Crystal	Space group	Case	Functional	Remark	Volume per atom [Å³ per atom]	measured
W4ReMo3Sn4	Amm2	-	r²SCAN+rVV10	-	18.4	-
face-centered cubic Ar	-	at 1.5 gigapascals	LDA	doubtful: the pseudopotential, basis or grid may have caused an error	25.7	-
BiSbS4	P1	P1 configuration, 60% heteroatomic pairs	rev-vdW-DF2	-	23.7	-
Ca2Cu6P5	I4/mmm	-1.6% biaxial strain in the (001) plane	PBEsol	-	14.4	-
MnFeCo3PtNi2	P2/m	+2.4% biaxial strain in the (001) plane	PBEsol	-	11.7	-
LaZrPd6	P4/mmm	-	r²SCAN-L	-	17.6	-
AgCo2Sn4	R-3m	-	PBEsol	-	19.1	-
Ca3NiVO6	R-3c	-	PBEsol	doubtful	11.4	-
Fe6C3N2	R-3m	-	MACE-MPA-0 (machine-learned potential)	doubtful: it relaxed to a cell whose proportions differ from the given one's by over 8%	9.4	-
Rb2CaMgSb2	P-4m2	-1% strain applied along the [001] axis	PBEsol	-	36.1	-
WNi7	Fm-3m	-	TM	doubtful	11.1	-
HfZrC2	P63/mmc	-	r2SCAN	-	12.8	-
KAlO2	Pbca	+0.8% biaxial strain in the (001) plane	r2SCAN	-	14.4	unstrained KAlO2 (Pbca): volume = 14.35 Å³/atom (diffraction)
In4NP2Sb	Pm	-	PET-MAD-S 1.6 (machine-learned potential)	-	24.8	-
Mg3GaSn4	Pmmm	biaxially strained by -1% in the (001) plane	PBEsol	-	22.6	-
Co6GaAl5	Cmmm	-0.5% biaxial strain in the (001) plane	SevenNet-0 (machine-learned potential)	-	11.7	-
BaSrSbI	R3m	-	PBEsol+D3(BJ)	-	38.8	-
Nb2O5	Pmma	-2% biaxial strain in the (001) plane	PBEsol	-	12.0	unstrained Nb2O5 (C2/c): volume = 11.91 Å³/atom (diffraction)
Ca2Cd3Cu2	C2/m	biaxially strained by -1.6% in the (001) plane	PBEsol	-	20.7	-
ZnP2	R3m	biaxially strained by -1% in the (11-20) plane	PET-OMAD-S (machine-learned potential)	-	15.5	unstrained ZnP2 (P41212): volume = 19.99 Å³/atom (diffraction)
CBr4	I-42m	at 1 GPa	LDA	-	24.6	CBr4 (C2/c) at ambient pressure: volume = 31.88 Å³/atom (diffraction)
SrAuP	P63/mmc	-	r2SCAN	-	23.2	-
PbSn2HgTe4	Cmmm	-	r2SCAN	-	31.8	-
CdSnSTe	P4/mmm	at 2 GPa	PET-OMAD-S (machine-learned potential)	-	24.7	-